AsGaInSb (P3m1, no. 156), (11-20) slab, 6.5 Å film
functional: PW91
calculated lowest direct bandgap: 0.886 eV

Na2Bi2S3Te (Cm), (010) surface, 8.3 Å film
functional: PBE0@PBE
calculated lowest direct bandgap: 3.078 eV

γ-N₅P₃ (Imm2, no. 44), (100) slab, 3.9 Å film
functional: WC
remark: doubtful: the gap is so narrow that the bands may be crossed or inverted
calculated lowest direct bandgap: 0.178 eV

BN (F-43m, no. 216), (110) slab, 5.1 Å film
functional: HSE06 hybrid DFT
calculated lowest direct bandgap: 4.783 eV
measured: BN (hexagonal (layered), P63/mmc): smallest direct gap = 6.42 eV (film, 300 K, photocurrent excitation spectroscopy)